| Formula | Space group | System | Theory | Remark | Result | experiment |
|---|---|---|---|---|---|---|
| MgSc2GeO6 | R-3, rhombohedral | - | GW (G₀W₀@HSE06) | - | theoretical minimum direct band gap 7.841 eV | - |
| Pt2Mo-type MoNi2 | Immm, orthorhombic | - | r²SCAN | - | density 9.828 g cm⁻³; nearest-neighbor distance averaged over all atoms 2.524 Å; cell length a 2.592 Å; cell length b 3.642 Å; c-axis lattice parameter 7.637 Å; average nearest-neighbor distance at the 12-coordinate Ni site 2.569 Å | - |
| ScIn3Se4Te2 | Cm | - | r²SCAN+D3(BJ) | - | frequency of the lowest Γ-point optical mode (negative values denote imaginary frequencies) 26.43 cm^-1 | - |
| CaAu5 intermetallic | F-43m, cubic | - | r²SCAN | - | heat of formation -0.44 eV per atom | - |
| rock-salt SrO | - | -1.2% equibiaxial strain in (110) | GGA-PBEsol | - | frequency of the lowest Γ-point optical mode (negative values denote imaginary frequencies) 205.4 cm^-1; ε_∞ (isotropic average) 3.895; polarization-averaged long-wavelength refractive index 1.974 | unstrained SrO (Fm-3m): refractive index 1.87 (at 589.3 nm, 293 K); unstrained SrO (rocksalt, Fm-3m): electronic permittivity 3.46 |
| lead oxide PbO2 | C2/m, monoclinic | +2% uniaxial strain parallel to [010] | r²SCAN | - | theoretical energy band gap 0.00 eV | unstrained PbO2 (β, P42/mnm): optical gap 1.7 eV |
| ZrCu2Sn2 intermetallic | I4/mmm, tetragonal | - | GGA-PBEsol | - | density of states N(E) averaged over approximately E_F ± 0.2 eV 0.404 states/eV per atom; polycrystalline shear modulus in the Voigt-Reuss-Hill approximation 12.69 GPa; aggregate Young's modulus Y (VRH) 36.63 GPa; stiffness matrix element C11 116.1 GPa; stiffness matrix element C12 108.2 GPa; stiffness matrix element C13 95.35 GPa | - |
| Ag3C3N3TeS2 | Cm | - | GGA-PBEsol | doubtful: it relaxed to a cell whose proportions differ from the given one's by over 8% | low-frequency dielectric constant 5.9 | - |
| cinnabar-type CdTe | P3_121, trigonal | -0.5% uniaxial strain parallel to [1-100] | PET-MAD-S 1.6+D3(BJ) (machine-learned potential) | - | V/N 30.6 A^3/atom | unstrained CdTe (F-43m): volume 34.01 Å³/atom (diffraction) |
| Zr6NiIn2 | P-62m | - | GGA-PBEsol | - | frequency of the lowest Γ-point optical mode (negative values denote imaginary frequencies) 69.20 cm^-1 | - |
| potassium selenide KSe | Cmce, orthorhombic | - | GGA-PBEsol | - | low-frequency dielectric constant 7.6 | - |
| Ga7N2P2As3 | R3m, rhombohedral | +0.75% equibiaxial strain in (0001) | r²SCAN | - | frequency of the lowest Γ-point optical mode (negative values denote imaginary frequencies) 39.82 cm^-1 | - |
| ScBiO3 | Cc | -1.5% biaxial strain in the (001) plane | GGA-PBEsol | without LO-TO splitting | highest phonon wavenumber at q = 0 (without LO–TO splitting) 663 cm^-1 | - |
| SrCaY2Au4Zn4 | C2/m, monoclinic | +2.4% equibiaxial strain in (001) | LDA | doubtful: the average over energy may be far from the value at the Fermi level itself, and can even change the other way | density of states N(E) averaged over approximately E_F ± 0.4 eV 0.624 states/eV per atom | - |
| WMo2Pt intermetallic | Ama2, orthorhombic | - | PET-MAD-S 1.6 (machine-learned potential) | without LO-TO splitting | highest phonon wavenumber at q = 0 (without LO–TO splitting) 225 cm^-1 | - |
| barium gallium niobium oxide Ba2GaNbO6 | Fm-3m, cubic | - | LDA | - | theoretical minimum direct band gap 3.501 eV | - |
| MgNi2Ga | P4/mmm | - | SevenNet-l3i5 (machine-learned potential) | - | stiffness matrix element C44 64.18 GPa; ν (Hill average) 0.343 | - |
| MgTe | R3m | +1% biaxial strain in the (0001) plane | PET-OMat-S (machine-learned potential) | - | V/N 34.9 A^3/atom | unstrained MgTe (P63mc): volume 32.42 Å³/atom (diffraction) |
| Y2GeC | R-3m, rhombohedral | - | r²SCAN | - | density of states N(E) averaged over approximately E_F ± 0.2 eV 0.236 states/eV per atom; avg. Fermi velocity v_F 7.077 10⁵ m/s | - |
| Ni2CuIn intermetallic | P4/mmm, tetragonal | - | GGA-PBEsol | - | heat of formation -0.09 eV per atom | - |
| Pb5SnS4Se2 | P-3m1, trigonal | +2.4% equibiaxial strain in (11-20) | r²SCAN | - | perpendicular strain ε_⊥ along the (11-20) normal -1.744 % | - |
| Fe3Co2Ni intermetallic | P2/m, monoclinic | - | HSE | doubtful: the cell isn't fully relaxed | density of states N(E) averaged over approximately E_F ± 0.4 eV 0.287 states/eV per atom; spin polarisation near the Fermi level -21.53 %; maximum local spin moment 3.411 μ_B | - |
| titanium molybdenum silicide Ti3MoSi2 | Fmm2, orthorhombic | +2% [010] uniaxial strain, lateral dimensions fixed | GGA-PBEsol | - | density of states N(E) averaged over approximately E_F ± 0.2 eV 0.792 states/eV per atom; E_strain 6.144 meV per atom; uniaxial stress σ (positive in tension) 6.381 GPa | - |
| MgAg2SiTe4 | I-42m, tetragonal | -2% equibiaxial strain in (100) | HSE | - | frequency of the lowest Γ-point optical mode (negative values denote imaginary frequencies) 34.02 cm^-1 | - |
| Hf2ZnGa5 intermetallic | Cmmm, orthorhombic | - | r²SCAN | - | avg. distance from Zn to its 12 NNs 2.879 Å | - |
| Mg2YLu2In | P3m1 | - | HSE | - | heat of formation -0.29 eV per atom | - |
| MgScIrPb intermetallic | F-43m, cubic | - | PET-OMat-S (machine-learned potential) | - | stiffness matrix element C11 96.19 GPa; stiffness matrix element C12 100.8 GPa; stiffness matrix element C44 46.51 GPa | - |
| Lu2S2Te | Immm | - | optB88-vdW | doubtful: it includes the strain energy of another functional's geometry | heat of formation -1.94 eV per atom | - |
| NbMo3 intermetallic | Immm, orthorhombic | - | HSE | - | heat of formation -0.10 eV per atom | - |
| In2AlP2As | Cm, monoclinic | at a pressure of 2 GPa | HSE | - | V/N 24.0 A^3/atom | - |
| NiZrF6 | Fm-3m | - | PBE0-1/3 | - | frequency of the lowest Γ-point optical mode (negative values denote imaginary frequencies) 19.78 cm^-1 | - |
| Ti4AgZn | P4/mmm | - | MACE-MPA-0 (machine-learned potential) | doubtful: it relaxed to a cell whose proportions differ from the given one's by over 8% | stiffness matrix element C44 70.45 GPa; ν (Hill average) 0.335; aggregate compressional wave velocity V_P 5.317 km/s; polycrystalline shear wave velocity 2.652 km/s; elastic Debye temperature θ_D 346.7 K | - |